Calculated properties

fluorite-type PtSn2 was studied in HSE12s+SOC, where its V/N equals 22.3 A^3/atom. Experiment gives it a volume of 22.19 Å³/atom (diffraction).

Within PET-OMat-S (machine-learned potential), tetragonal CoMnN2Zn6 (I4/mmm, #139) (remark: doubtful: the cell and its end members may not have kept one structure) is found to have an alloy formation enthalpy from the P4/mmm parent compounds Zn3CoN and MnZn3N of 4.035 meV/atom.

Within rVV10, Pt5S3Se5Te2 (P3m1) (at 4 GPa) (remark: without LO-TO splitting) is found to have a top zone-centre optical mode of 291 cm⁻¹.

Within GGA-PBEsol, monoclinic Al2ILiS3 (Cm, #8) (remark: without LO-TO splitting) is found to have a top zone-centre optical mode of 461 cm⁻¹.

MgY2HfO6 (R-3) was studied in GGA-PBEsol, where its ε_s equals 18.1.

rhombohedral Br6GaLuRb2 (R-3, #148) was studied in WC, where its computed bandgap energy equals 3.11 eV.

rhombohedral As2BaLi4 (R-3m, #166) was studied in TASK, where its computed smallest valence-to-conduction band gap at the same k-point equals 2.409 eV.

trigonal PtSe3TeZr (P3m1, #156) was studied in HSE06+D3(BJ), where its E_form equals -0.98 eV per atom.

Within optB86b-vdW, rhombohedral PbSiSn2 (R3m, #160) (on the lattice of Sn2GeSi) is found to have an electronic DOS in a window of about ±0.2 eV centered on the Fermi energy of 0.200 states/eV per atom.

Within HSE, monoclinic Br2I4NaRb2Rh (C2/m, #12) (at 2 GPa) is found to have a computed smallest valence-to-conduction band gap at the same k-point of 2.230 eV.

Within rev-vdW-DF2, tetragonal AgAlTa (I4mm, #107) is found to have an E_form of -0.03 eV per atom.

orthorhombic AgH2I4Rb (I222, #23) was studied in GGA-PBEsol, where its lowest zone-center optical phonon frequency (negative if imaginary) equals 17.96 cm⁻¹, its average high-frequency dielectric constant equals 4.232 and its long-wavelength refractive index n_∞ averaged over polarisation directions equals 2.057.

orthorhombic B2Mo2Pt (Immm, #71) was studied in LDA (remark: doubtful: it includes the strain energy of another functional's geometry), where its E_form equals -0.40 eV per atom.

Within MACE-MPA-0 (machine-learned potential), tetragonal Ba4Bi2O (I4/mmm, #139) is found to have a V/N of 38.5 A^3/atom.

rhombohedral CdF6Si (R-3, #148) (+2% biaxial strain in the (10-10) plane, other dimensions held) was studied in HSE, where its computed smallest valence-to-conduction band gap at the same k-point equals 7.468 eV, its energy difference ΔE with respect to the unstrained lattice equals 2.198 meV/atom and its average in-plane normal stress (+ tensile, − compressive) equals 1.243 GPa.

Within GGA-PBEsol, InAl3SbAs3 (P3m1) is found to have a conduction-band effective mass of 0.07 m_e.

Within SevenNet-0 (machine-learned potential), monoclinic Ca2O7Ta2 (C2/m, #12) is found to have a V/N of 16.6 A^3/atom. As measured, Ca2O7Ta2 (Fd-3m) has a volume of 12.67 Å³/atom (diffraction).

Nb6C3N (R3) was studied in r2SCAN+SOC, where its V/N equals 12.9 A^3/atom.

Within LAK, trigonal Cd3S2Te2Zn (P3m1, #156) (at 1.5 GPa) is found to have a computed bandgap energy of 0.77 eV.

Within PBEsol on HSE06 bands + SOC, monoclinic AlInN4Sc2 (C2/m, #12) (-0.8% uniaxial strain along [100]) is found to have a mean mobility of electrons over crystal directions at 300 K of 149.2 cm2/V·s, an electron mobility μ_e in the loading direction at T = 300 K of 131.6 cm2/V·s and a μ_n (⊥ stress, avg., 300 K) of 158.0 cm2/V·s.

Within r²SCAN, tetragonal GeMg2Se4 (I-42m, #121) (remark: doubtful) is found to have a reciprocal of the direction-averaged inverse hole effective mass of 1.376 m_e.

Hf3CN2 (Immm) was studied in PET-OMat-S (machine-learned potential), where its arithmetic mean of the Voigt and Reuss shear moduli equals 158.4 GPa, its Young's modulus (Voigt–Reuss–Hill average) equals 391.8 GPa, its polycrystalline Poisson's ratio ν (Hill average) equals 0.236, its longitudinal sound velocity v_l (polycrystalline) equals 5.873 km/s, its polycrystalline transverse sound velocity equals 3.451 km/s and its Debye temperature Θ_D from the average sound velocity equals 497.8 K.

Within rVV10, monoclinic FLiO3Se (C2/m, #12) (on the lattice of LiSO3F) is found to have a lowest zone-center optical phonon frequency (negative if imaginary) of 46.79 cm⁻¹.

monoclinic CePd2Sb2Zr (C2/m, #12) (+3% uniaxial strain along [11-20], other dimensions held) was studied in r²SCAN, where its maximum spin magnetic moment on a single atom equals 0.999 μB.